First-principles data

Q: What does HSE give for the CdMgSe3Zn(11-20) surface (space group No. 156) (4.2 Å thick layer)?
A: The ⟨dNN⟩ is 2.453 Å, the film thickness (nucleus to nucleus) is 2.672 Å and the shortest nearest-neighbor distance is 2.381 Å.

Task: estimate the optB88-vdW result for a neutral vanadium-on-Ir antisite defect in AlIrV6 (space group No. 200) (32-atom host supercell).
Answer: N(E) within ~0.4 eV of EF 0.971 states/eV per atom

Task: estimate the r²SCAN result for the Mn2TiV6(100) surface (space group No. 12) (13.2 Å thick layer).
Answer: N(E) within ~0.2 eV of EF 1.089 states/eV per atom

Task: estimate the PBEsol+D3(BJ) result for Cd4S3Se2Zn (space group No. 1).
Answer: computed electronic band gap 1.0 eV

Task: estimate the r²SCAN result for Ti3As (space group I-4).
Answer: N(E) within ~0.4 eV of EF 0.786 states/eV per atom

Q: What does HSE give for the AgAu2CuSn2(110) surface (space group No. 67) (10.6 Å thick layer)?
A: The N(E) within ~0.2 eV of EF is 0.299 states/eV per atom.

Task: estimate the HSE result for the GeNi3Si2Ti3(10-10) surface (space group No. 189) (10.5 Å thick layer) (remark: doubtful: it includes the strain energy of another functional's geometry).
Answer: γ_surf 2.8 J/m²

Task: estimate the MACE-MPA-0 (machine-learned potential) result for a Te substitutional on S (site 2 of 8) in Ag2CdGa2S8Zn3 (space group No. 1) (1/16 substitution).
Answer: energy of substitution 0.9 eV

Task: estimate the r²SCAN result for the GaGe2Pd8(001) surface (space group No. 71) (11.6 Å thick layer).
Answer: ⟨dNN⟩ 2.533 Å, film thickness (nucleus to nucleus) 9.894 Å and shortest nearest-neighbor distance 2.478 Å

Task: estimate the GGA-PBEsol result for Pd4Au2Ag (space group P1).
Answer: N(E) within ~0.4 eV of EF 1.067 states/eV per atom

Experimentally, BaF6Si (R-3m) has a volume of 13.08 Å³/atom (diffraction).
Q: What does GGA-PBEsol give for BaF6Si (space group No. 225)?
A: The average volume per atom is 19 A^3/atom.

Q: What does HSE give for As3In5PSb (space group No. 1)?
A: The computed electronic band gap is 0.5 eV.

Task: estimate the r²SCAN result for the (10-10) surface of BaCu2Si (space group P63/mmc) (3.6 Å film).
Answer: computed electronic band gap 0.0 eV

Task: estimate the DFT-LDA result for an As substitutional on Si in Au2Si2Y (space group No. 139) (1/10 substitution).
Answer: N(E) within ~0.4 eV of EF 0.260 states/eV per atom

Q: What does r²SCAN give for a Li substitutional on Fe in FeIn2Se4 (space group No. 121) (1/5 substitution)?
A: The lattice constant a is 5.799 Å, the cell length c is 11.60 Å, the mean dopant–neighbour distance over the 4 closest atoms is 2.546 Å and the per-atom volume change ΔV/V0 is -0.218 %.

Q: What does HSE give for a neutral Al-on-Ti antisite defect (next to 1 Ag, 5 Al, 6 Cu and 4 Ti) in AgAl4Cu3Ti4 (space group No. 38) (36-atom host supercell) (remark: doubtful)?
A: The total spin moment per cell is 15.58 μ_B.

Q: What does HISS give for the CaGaRh2Si(100) surface (space group No. 129) (6.2 Å thick layer)?
A: The N(E) within ~0.2 eV of EF is 0.367 states/eV per atom.

Task: estimate the HSE06+D3(BJ) result for NiTa2Se6 (space group C2/m).
Answer: computed electronic band gap 0.0 eV

Experiment gives Mg2O4Ti (alloy, Fd-3m) a formation enthalpy of -2163 kJ/mol (298 K, quoted from thermochemical tables).
Q: What does SOGGA give for ordered inverse spinel Mg2O4Ti?
A: The ΔHf is -2.9 eV/atom.

Q: What does PBEsol+DMFT give for FeGa3Sc3Sn2 (space group No. 189)?
A: The max. long-lived d moment (PM state) is 0.278 μ_B and the largest unscreened (instantaneous) d-shell local moment is 1.746 μ_B.

Task: estimate the HSE result for the (10-10) surface of CuPtF6 (space group R-3) (5.8 Å film).
Answer: electron affinity χ 8.9 eV

Task: estimate the HSE result for Nb2Ta3Te4 (space group No. 8).
Answer: ΔHf -0.3 eV/atom

Task: estimate the rVV10 result for Bi2S2Te (space group R-3m).
Answer: C13 24.40 GPa, C33 42.55 GPa, C44 24.19 GPa and ν_VRH 0.268

Task: estimate the GGA-PBEsol result for a Co substitutional on Pt in As2Ba6Pt (space group No. 2) (1/4 substitution).
Answer: energy of substitution 3.0 eV

Q: What does HSE give for a neutral F monovacancy (site 1 of 3) in BaF8Mo2 (space group No. 71) (33-atom host supercell) (remark: not the ground state)?
A: The mean outward displacement of first-shell atoms from the defect site is -0.150 Å and the maximum change in position of a host atom is 0.165 Å.

Q: What does r²SCAN give for a Sn substitutional on Sb in F2OSb2Sr2Ti2 (space group No. 139) (1/8 substitution)?
A: The lattice constant a is 4.086 Å, the cell length c is 21.26 Å, the mean dopant–neighbour distance over the 4 closest atoms is 2.889 Å and the per-atom volume change ΔV/V0 is 0.283 %.

Task: estimate the SevenNet-0 (machine-learned potential) result for Au2CuSc3 (space group No. 123).
Answer: C44 21.09 GPa, ν_VRH 0.427, vL (polycrystal) 3.679 km s⁻¹, aggregate shear-wave velocity VS 1.311 km s⁻¹ and Debye temperature from elastic constants 166.3 K

Task: estimate the r2SCAN+SOC result for a Cl substitutional on S in NbSSe3W (space group No. 31) (1/4 substitution).
Answer: N(E) within ~0.4 eV of EF 0.352 states/eV per atom

In the lab, DyRh2Si2 (I4/mmm) shows an ordered moment of 9.9 μB (for Dy, neutron powder diffraction).
Task: estimate the r²SCAN result for DyRh2Si2 (space group No. 139).
Answer: N(E) within ~0.2 eV of EF 0.654 states/eV per atom, spin polarization ratio near the Fermi energy -36.33 % and maximum site-projected spin moment 4.664 μ_B

Q: What does optPBE-vdW give for a neutral Pd monovacancy in Ni6PdV (space group No. 123) (32-atom host supercell)?
A: The N(E) within ~0.4 eV of EF is 1.295 states/eV per atom, the spin polarization ratio near the Fermi energy is -14.00 %, the total spin moment per cell is 3.189 μ_B and the maximum site-projected spin moment is 0.255 μ_B.

Task: estimate the r²SCAN result for CuGe3V12 (space group No. 47).
Answer: N(E) within ~0.4 eV of EF 1.215 states/eV per atom

Q: What does HSE give for the (100) surface of Pd3Se (space group Cmcm) (3.8 Å film)?
A: The computed electronic band gap is 0.0 eV.